monoclinic Al₄Si₂SeS [C2, monoclinic] by DFT (r2SCAN) => volume 22.5 Å³ per atom
trigonal Ge₂Ga₂Te₅ [P3̄m1, trigonal] by DFT (LDA) => volume 25.2 Å³ per atom
3R-tantalum disulfide, +1% uniaxial deformation along [11̄00] by r²SCAN+D3(BJ) => volume 19.5 Å³ per atom [experiment: unstrained TaS2 (Fmm2): volume = 35.06 Å³/atom (diffraction)]
trigonal Ga₂Sb₂NP₃ [P3m1, trigonal] by DFT-PBEsol => volume 21.5 Å³ per atom
Mg8Al [I4/mmm] by DFT-PBEsol => volume 21.7 Å³ per atom
hexagonal Zr₆GaP₂ [P6̄2m, hexagonal], ε_biax = +1.5% in the (0001) plane by DFT (r2SCAN) => volume 19.7 Å³ per atom
orthorhombic CeFeGe₂ [Cmcm, orthorhombic] by DFT (r2SCAN) => volume 18.2 Å³ per atom
hexagonal LiTaO₂ [P6₃/mmc, hexagonal] by DFT-PBEsol => volume 9.4 Å³ per atom